## Fr2Na3I3Cl2 [Cm]
DFT (r2SCAN) results
V/N: 39.2 Å³ per atom

## Si5Ge3Sn2 [R3m], at 1 GPa
DFT (PBEsol) results
V/N: 23.1 Å³ per atom

## 1T-platinum ditelluride, +0.5% uniaxial strain parallel to [11-20]
r2SCAN-L results
V/N: 26.5 Å³ per atom
measured: unstrained PtTe2 (P-3m1): volume 24.43 Å³/atom (diffraction)

## GeAsSe [Pnna]
rVV10 results
V/N: 26.7 Å³ per atom
measured: volume 24.94 Å³/atom (diffraction)

## K2MgSnSe4 [I-4]
DFT (r2SCAN) results
V/N: 31.8 Å³ per atom

## CuPt-ordered Ga2PAs [R3m], -0.5% biaxial strain in the (0001) plane
DFT (PBEsol) results
V/N: 21.2 Å³ per atom

## CaAgSeCl [R-3m], -1.5% isotropic strain within the (0001) plane
HSE06+D3 results
V/N: 24.5 Å³ per atom

## Rh-Cu-Al compound RhCuAl4 [P4/mcc]
DFT (PBEsol) results
V/N: 15.2 Å³ per atom

## Y6C3Se2S [C2/m]
DFT (r2SCAN) results
V/N: 19.8 Å³ per atom

## LaHO2 [P2_1/m]
DFT (r2SCAN) results
V/N: 13.4 Å³ per atom

## Sr2PtH4 (strontium platinum hydride) [I4/mmm], +2% isotropic strain within the (001) plane
DFT (r2SCAN) results
V/N: 15.1 Å³ per atom

## HRhS2 [Pmn2_1], -1% isotropic strain within the (010) plane
vdW-DF-cx results
V/N: 15.5 Å³ per atom

## Ta-W compound Ta3W5 [Im-3m]
DFT (r2SCAN) results
V/N: 16.6 Å³ per atom

## Lu-Zn-Al compound LuZnAl [Imma]
SCAN+rVV10 results
V/N: 17.9 Å³ per atom

## Ru-Ni compound RuNi8 [I4/mmm]
DFT (PBEsol) results
V/N: 10.8 Å³ per atom

## Sc-Mg-Ga compound Sc3MgGa2 [P4/mmm]
GAM results
V/N: 20.1 Å³ per atom

## Sc2HfS4 [Cmmm]
r2SCAN-L results
V/N: 19.6 Å³ per atom

## Gd-Ga-Al compound GdGaAl3 [Fmm2]
HISS results
V/N: 19.5 Å³ per atom

## Ra4BiP3H4 [R3m]
DFT (PBEsol) results
V/N: 27.7 Å³ per atom

## ZrHf2CuN (zirconium hafnium copper nitride) [P4/mmm]
hybrid DFT (HSE06) results
V/N: 16.8 Å³ per atom

## Mo-Co compound Mo3Co [Pm-3n]
DFT (r2SCAN) results
V/N: 14.5 Å³ per atom

## ZrCoNiSi2 (zirconium cobalt nickel silicide) [I-4m2], -2% uniaxial strain parallel to [001]
DFT (PBEsol) results
V/N: 13.2 Å³ per atom

## Cd3ZnSe3Te [Cm], +1.5% uniaxial strain parallel to [100]
MACE-MPA-0 (machine-learned potential) results
V/N: 30.2 Å³ per atom

## Rb3CdH5 (rubidium cadmium hydride) [I4/mcm], +0.8% isotropic strain within the (001) plane
DFT (PBEsol) results
V/N: 20.8 Å³ per atom